Computed values

According to r2SCAN+U, Bi₂Eu₄O in I4/mmm, #139 has a paramagnetic Curie temperature θp of 38 K. According to r2SCAN+rVV10 shifted to the HSE06 gap, Cl₂Hf in P2₁/m, #11 has an α at 589 nm (direct transitions only) of 26 per μm. At the r2SCAN+rVV10 level, Ba₂Ge₂IrRu in P-4m2, #115 shows a Vzz(Ge) of -0.99 ×10²¹ V/m² and a ηQ(Ge) of 1. At the r2SCAN level, IrLi₂O₃ in C2/c, #15 shows a bulk modulus K of 138 GPa. When IrLi2O3 (C2/m) is measured, the bulk modulus is 106 GPa (single crystal, synchrotron single-crystal XRD to 3.8 GPa). According to HSE06+SOC, conduction electrons in BaCl₂·H₂O in Pnma, #62 has a maximum PF/τ at 300 K with a Seebeck coefficient of at least 100 μV/K in magnitude of 2.7 ×10¹⁰ W/(m K² s) and a maximum PF/τ at 600 K with a Seebeck coefficient of at least 100 μV/K in magnitude of 9.5 ×10¹⁰ W/(m K² s). According to r2SCAN with HSE06 band edges, indium on the aluminum site (In_Al) in AlInO₄Zn in Cmcm, #63 (at the allowed chemical potentials that minimize its formation energy) has a formation energy with the Fermi level at midgap of 0.67 eV. At the r2SCAN level, Au-197 Moessbauer spectrometry of AuPd₂ in I4/mmm, #139 shows an Au quadrupole splitting of 0.09 mm/s, a Vzz(Au) of 0.86 ×10²¹ V/m² and a ηQ(Au) of 0.00. At the GW (G0W0@HSE06) level, Cu₂GeHgS₃Se in Cm, #8 shows a calculated smallest valence-to-conduction band separation at the same k-point of 1.16 eV, a bandgap calculated with spin–orbit coupling (SOC) of 1.15 eV and a calculated minimum direct band gap with spin-orbit coupling of 1.15 eV. At the r2SCAN with HSE06 band edges level, Cr on In's site in Ba2In2O5 in Ima2 (site 4b at 0.25 0.56 0.03, in the growth that favours it most) (remark: further charges may be stable) shows a formation energy with the Fermi level at midgap of -0.61 eV. According to r2SCAN, AuSn₅ in Cmmm, #65 has a Vzz(Au) of 4.67 ×10²¹ V/m², a ηQ(Au) of 0.23, an abs(CQ) for Au of 61.8 MHz and a highest Au NQR frequency of 31.2 MHz. At the r2SCAN+SOC level, CoNi₂Pd₆ in Fmmm, #69 shows an orbital moment μL of Co for spins parallel to the c axis of 0.091 μB and an orbital moment μL of Ni for spins parallel to the c axis of 0.081 μB. According to r2SCAN, Fe₂Pt₃W in P4/mmm, #123 has a Vzz(W) of 4.08 ×10²¹ V/m². At the r2SCAN level, Sr2Al2SiO7 in P21 (remark: signs depend on the cell's orientation) shows a Pockels coefficient r63 of -0.08 pm/V. According to r2SCAN with HSE06 band edges, hafnium on the zirconium site (Hf_Zr) in HfO₄Zr in Cmmm, #65 (at the allowed chemical potentials that minimize its formation energy) has a formation energy with the Fermi level at midgap of -0.07 eV. According to HSE06, palladium on the hafnium site (Pd_Hf) in non-crystalline Hf₃₃.₃₃O₆₆.₆₇ (avg. over sites) (remark: this method missed its lab check; a learned potential made the glass) has an Et − EV, vertical transition -1 → 0 of 0.34 eV and a vertical defect level below Ec, charge state -1 to 0 of 5.27 eV. According to r2SCAN, HfScZn₂ in P4/mmm, #123 has an electronic density of states N(EF) with SO coupling of 0.62 per eV per atom and an E_coh (SOC) of 3.56 eV atom⁻¹. According to r2SCAN, BaPtAl2 in R-3m has a Vzz(Pt) of 15.0 ×10²¹ V/m² and a ηQ(Pt) of 0.00. According to r2SCAN+U+rVV10, AuCu₂F₈ in P-1, #2 has a magnetic moment per atom of 0.3 Bohr magnetons per atom. At the r2SCAN+SOC level, NiAu3 in I4/mmm shows an orbital magnetic moment of nickel with spins along [110] of 0.084 μB. According to r2SCAN+SOC, conduction electrons in GeHfTe in P4/nmm, #129 (remark: The undoped crystal's own electrons and holes change the coefficient by 10 μV/K or more up to 10²¹ per cm³ at 300 K, up to 10²¹ at 600 K and up to 10²¹ at 900 K, and the second set's often at heavier doping and lower temperature too. Those values, of which some even have their sign reversed, hang on the overlap, and on giving electrons and holes the same relaxation time. r2SCAN can close a real gap. HSE06 gives these bands no gap) has a 300 K Seebeck coefficient when doped to 1e+18 carriers per cubic centimeter of 1 μV K⁻¹, a 300 K Seebeck coefficient when doped to 1e+19 carriers per cubic centimeter of 1 μV K⁻¹ and a 300 K Seebeck coefficient when doped to 1e+20 carriers per cubic centimeter of 1 μV K⁻¹. At the r2SCAN level, AuLaPd₆ in P4/mmm, #123 shows a Vzz(Au) of -3.21 ×10²¹ V/m² and a ηQ(Au) of 0.00. According to r2SCAN+SOC, Cr₂CuRh₉ in P4/mmm, #123 has an orbital moment μL of Cr for spins parallel to the c axis of 0.016 μB and a Cr orbital moment for magnetization along the a axis of 0.014 μB. At the r2SCAN with HSE06 band edges level, silver on the indium site (Ag_In) in Ag₂GaInO₄ in P-3m1, #164 (host decomposition products as atomic reservoirs) shows a defect formation energy ΔHD,q (q = +2, EF = EV) of 0.14 eV and a defect formation energy ΔHD,q (q = +1, EF = EV) of 0.48 eV. According to r2SCAN+rVV10, HgTe₈V₄ in F-43m, #216 has a spin polarization P at the Fermi energy of 90 %. At the r2SCAN+SOC level, GdYCBr2 in P3m1 shows an orbital moment μL of Gd for spins parallel to the c axis of 0.010 μB and a Gd orbital moment for magnetization along the a axis of 0.011 μB. At the r2SCAN level, the 193Ir Mössbauer spectrum of Ir2TiSn in I4/mmm shows an Ir quadrupole splitting of -0.08 mm/s, a Vzz(Ir) of -0.50 ×10²¹ V/m² and a ηQ(Ir) of 0.00. At the r2SCAN+rVV10 level, I-42m Cu2CdGeTe4(110) on I-42d SiO2(100) shows a work of separation of 0.39 J/m² and a potential step due to the interface dipole of -0.60 eV. At the r2SCAN+rVV10 and r2SCAN level, Al₂AsBi in I-42d, #122 shows a polaron mass for electrons of 0.12 m₀ and a polaron-renormalised hole mass of 0.38 m₀. At the r2SCAN level, Ir-193 Moessbauer spectrometry of Fe₁₄IrNi in Cmmm, #65 shows an Ir quadrupole splitting of 2.12 mm/s, a Vzz(Ir) of 13.6 ×10²¹ V/m² and a ηQ(Ir) of 0.22. At the r2SCAN+SOC level, Ca₂CuFeO₃Se in P4/nmm, #129 shows a magnetocrystalline anisotropy constant of -0.23 MJ/m³ and a magneto-crystalline anisotropy energy E_MCA of -0.16 meV per magnetic atom. At the r2SCAN level, Cu₃InY₄ in Pmm2, #25 shows a total density of states (TDOS) at EF of 0.70 per eV per atom and a band-structure Sommerfeld coefficient γ_band of 13.20 mJ/(mol K²). According to r2SCAN+rVV10, SSe in P1, #1 has a vibrational Helmholtz free energy at 200 K of 5 meV atom⁻¹.